Calculated properties

Task: estimate the rev-vdW-DF2 result for a (001)-oriented orthorhombic barium chloride surface (14.0 Å thick film).
Answer: E_vac − E_CBM 1.94 eV

Task: estimate the HSE06@PBE result for a (010)-oriented orthorhombic Na2K3Cl5 surface in Immm (12.1 Å thick film).
Answer: E_vac − E_CBM 1.07 eV

Task: estimate the LDA result for a sheet of In2NCl in Pmn21 (1 layer).
Answer: E_vac − E_CBM 4.91 eV

Task: estimate the rev-vdW-DF2 result for a sheet of Ga2TeSe in P63mc (2 layers) (remark: doubtful).
Answer: E_vac − E_CBM 4.85 eV

Task: estimate the PBE+D4 result for the (110) surface of rock-salt BaO in Fm-3m (6.0 Å film).
Answer: E_vac − E_CBM 1.62 eV
In the lab, BaO (Fm-3m) shows an electron affinity of 0.57 eV (powder, quoted from Tsou and Hensley).

Task: estimate the r²SCAN result for a (010)-oriented high-temperature lanthanum borate surface (10.3 Å thick film).
Answer: E_vac − E_CBM 2.34 eV

Q: What does PBE+D3(BJ) give for a sheet of BiSbI6 in R3 (3 layers)?
A: The E_vac − E_CBM is 3.93 eV.

Q: What does revPBE give for a (111) slab of SrF2 (strontium fluoride) (ca. 10 Å thick)?
A: The E_vac − E_CBM is 1.11 eV.

Q: What does HSE06@PBE give for a sheet of Ga6Te3SeS2 (remark: doubtful)?
A: The E_vac − E_CBM is 3.97 eV.

Task: estimate the optB88-vdW result for a sheet of TaIrTe4.
Answer: E_vac − E_CBM 4.50 eV

Task: estimate the LDA result for a (100)-oriented tetragonal Ga3As2Bi surface in I-4m2 (4.2 Å thick film).
Answer: E_vac − E_CBM 4.15 eV

Task: estimate the PBE+SOC result for a (001) slab of ZrO2 (zirconia) (ca. 8 Å thick).
Answer: E_vac − E_CBM 2.96 eV

Q: What does HSE06@PBE give for the (100) surface of beta-Ga2O3 in C2/m (18.2 Å film)?
A: The E_vac − E_CBM is 4.75 eV.
In the lab, it shows an electron affinity of 4 eV (single crystal, (100) face, photoemission spectroscopy).

Task: estimate the GGA-PBEsol result for the (110) face of AlAs (aluminum arsenide) (10.1 Å thick film).
Answer: E_vac − E_CBM 4.67 eV
As measured, AlAs (F-43m) has an electron affinity of 3.5 eV (approximate value).

Task: estimate the GGA-PBEsol result for the (0001) surface of corundum-type In2O3 in R-3c (7.3 Å film).
Answer: E_vac − E_CBM 5.11 eV
Measurements on In2O3 (Ia-3) find an electron affinity of 4.5 eV.

Q: What does r²SCAN give for a (110)-oriented rock-salt barium telluride surface in Fm-3m (22.6 Å thick film)?
A: The E_vac − E_CBM is 2.52 eV.
In experiments on BaTe (cubic, Fm-3m), the electron affinity is 1.43 eV (298 K).